Computed values

Formula  Space group  Case  Method  Remark  Result  measured
Bi5Ir5Ta4  I-4, #82  in the Ta4Ir5Sb5 lattice  HSE06 hybrid DFT  -  mean nearest-neighbour distance 2.588 Å; mean distance between the Bi site and its first-shell neighbors 2.915 Å  -
USb2  Pa-3  -  GGA-PBEsol  -  net magnetic moment μ 0.67 Bohr magnetons per atom  -
MoZr2Cd  P4/mmm, #123  -  PET-OMat-S (machine-learned potential)  without LO-TO splitting  ω_max(Γ) 202 cm-1  -
A15 tungsten  -  -  MACE-MPA-0 (machine-learned potential)  -  polycrystalline longitudinal sound velocity 4.607 km s⁻¹; polycrystalline transverse sound velocity 2.082 km s⁻¹; θD from elastic constants 276.4 K  W (Pm-3n): longitudinal speed of sound = 4.907 km/s (film, picosecond ultrasonics); W (bcc, Im-3m): transverse speed of sound = 2840 m/s; W (phase not stated): Debye temperature = 315 K (100 to 300 K, calorimetric, chosen to fit specific heat at 100-300 K)
Fe5Sn  C2/m  no spin  vdW-DF2  -  calculated energy band gap 0.00 eV  -
AlMnLa3S7  P63, #173  ferromagnetic (0001) sheets with alternating magnetization  HSE12  -  calculated minimum direct band gap 3.473 eV; largest on-site spin moment 4.456 μ_B  -
AgCd2GaO4  Aem2  -  BLYP  doubtful: it includes the strain energy of another functional's geometry  heat of formation -1.09 eV per atom  -
C18H14O2S2  P-1, #2  -  PBEsol+D3(BJ)  doubtful  hole effective mass (harmonic mean over directions) 1.549 m₀  -
ZrAgGa  P-62m  -  PET-MAD-S 1.6 (machine-learned potential)  -  elastic stiffness constant C44 57.16 GPa; Poisson's ratio νH in the Hill approximation 0.367; polycrystalline longitudinal sound velocity 4.501 km s⁻¹; polycrystalline transverse sound velocity 2.061 km s⁻¹; θD from elastic constants 261.2 K  -
PtAlW2  Pmmm, #47  -  MACE-MPA-0 (machine-learned potential)  -  heat of formation -0.15 eV per atom  -
Ag2CuAu9  Cmmm, #65  -  HSE06 hybrid DFT  -  density of states within about 0.4 eV of the Fermi energy 0.228 states/eV per atom  -
rhombohedral TaBiBa2O6  -  at 2 GPa  G0W0+BSE  -  50th-percentile optical transition energy 6.246 eV  -
disodium cyanamide  C2/m, #12  under biaxial strain of -1% in the (001) plane  SCAN0  doubtful: the differences between the cells may be largely numerical noise or rounding  calculated energy band gap 5.13 eV  -
nitrogen  R-3c, #167  at 2 GPa  rev-vdW-DF2  doubtful: the pseudopotential, basis or grid may have caused an error  average volume per atom 15.9 A^3/atom  -
CP2OSe2  P212121, #19  -  r²SCAN+D3(BJ)  -  mass density 2.944 g/cm^3; mean nearest-neighbour distance 1.741 Å; unit-cell edge length c 14.31 Å; mean distance between the P site and its first-shell neighbors 1.986 Å  -
Sn4Ni3  C2/m, #12  -  SG4  doubtful: the average over energy may be far from the value at the Fermi level itself, and can even change the other way  density of states within about 0.2 eV of the Fermi energy 0.410 states/eV per atom  -
Zn2BeSe2Te  P3m1, #156  under biaxial strain of +1.5% in the (10-10) plane  r2SCAN meta-GGA  -  average volume per atom 23.2 A^3/atom  -
Bi2Ag  P-3m1, #164  -  GGA-PBEsol  without LO-TO splitting  ω_max(Γ) 134 cm-1  -
InAu2Ti3  P4/mmm, #123  at 4 GPa  HSE06 hybrid DFT  doubtful  largest on-site spin moment 0.848 μ_B  -
Si13C  Imm2, #44  -  r2SCAN meta-GGA  -  average volume per atom 18.5 A^3/atom  -
ordered MgSn0.75Ge0.25As2  P1, #1  +2% strain applied along the [001] axis  vdW-DF-cx  -  calculated minimum direct band gap 0.608 eV  -
GaNaAsH  P63mc, #186  -  DD-RSH-CAM  -  calculated minimum direct band gap 2.300 eV  -
CdPb3SSe3  P4mm, #99  under biaxial strain of -1% in the (001) plane  WC  -  E(ε) − E(0) 2.508 meV/atom; average of the two in-plane principal stresses (tension taken as positive) -1.528 GPa  -
RbTe  Pbam, #55  +2.4% strain applied along the [100] axis  DFT-LDA  -  hole effective mass (harmonic mean over directions) 0.555 m₀; E(ε) − E(0) 1.370 meV/atom; applied uniaxial stress (σ > 0 for tension) 0.504 GPa  -